tetragonal HfNi2Si2 in No. 139, -2% uniaxial strain along [001] by RPBE → cell volume per atom 13.9 Å3/atom
thortveitite-type lutetium pyrosilicate by GGA-PBE → lattice parameter a 6.764 Å, b lattice parameter 8.869 Å, lattice constant c 4.761 Å, calculated density 6.166 g cm⁻³, avg. NN distance rNN 1.744 Å, angle between the a and c axes of the conventional cell 102.3 °; vs measured: a = 6.762, b = 8.835, c = 4.711 Å (293 K, X-ray diffraction, on the paper's own axes), density 6.23 g/cm³ (thortveitite type, monoclinic)
tetragonal ordered Ba0.5Sr0.5TiO3 in No. 123, P4/mmm order with 33% unlike pairs by rigid-ion Morse (force field) → ΔE relative to the Fm-3m configuration -5.665 meV/atom
rock salt yttrium antimonide by DFT-LDA → cell volume per atom 27.7 Å3/atom; vs measured: volume 29.28 Å³/atom (diffraction)
tetragonal NaMn2InTe4 in No. 121, +3% uniaxial strain along [110] by r²SCAN → maximum local spin moment 4.336 μ_B
trigonal WAl2NbCo8 in No. 156 by GGA-PBEsol → total magnetic moment per atom 0.23 μB/atom
trigonal LuScO3 (lutetium scandate) in No. 156, on the lattice of GdScO3 by HSEsol → computed lowest direct bandgap 5.367 eV
monoclinic NbWS4 in No. 8, +1.2% biaxial strain in the (100) plane by PBE+D3(BJ) → lattice parameter a 11.88 Å, b lattice parameter 3.269 Å, lattice constant c 5.676 Å, calculated density 6.182 g cm⁻³, avg. NN distance rNN 2.424 Å, shortest S–neighbor distance in the first coordination shell 2.412 Å
PbPSe3 in P21/c by vdW-DF2 → computed energy band gap 1.53 eV; vs measured: band gap 1.88 eV (monoclinic, indirect)
rhombohedral Y3AlO6 in No. 146, -1.6% biaxial strain in the (0001) plane by GGA-PBEsol → computed energy band gap 4.80 eV
orthorhombic ordered Sn0.5Ge0.5 in No. 69, +2.25% shear strain between [010] and [100] by PW91 → density of states within about 0.2 eV of the Fermi energy 0.407 states/eV per atom
zinc blende aluminium phosphide in No. 216, -1.5% uniaxial strain along [110] by GGA-PBEsol → computed energy band gap 1.31 eV; vs measured: unstrained AlP (F-43m): band gap 2.52 eV (0 K, indirect)
Ga2AlN3 in P3m1, +2% biaxial strain in the (11-20) plane, other dimensions held by GGA-PBEsol → me* 0.20 m_0
cubic ScN (scandium mononitride) in No. 216, on the lattice of GaN by GGA-PBEsol → avg. NN distance rNN 1.948 Å, ⟨d⟩ from the Sc site to its 4 NNs 1.948 Å
orthorhombic CrMoO6 in No. 38 by rev-vdW-DF2 → ΔEf -1.80 eV/atom
orthorhombic ordered Sn0.25Ge0.5Si0.25O2 in No. 71 by r²SCAN → me* 0.29 m_0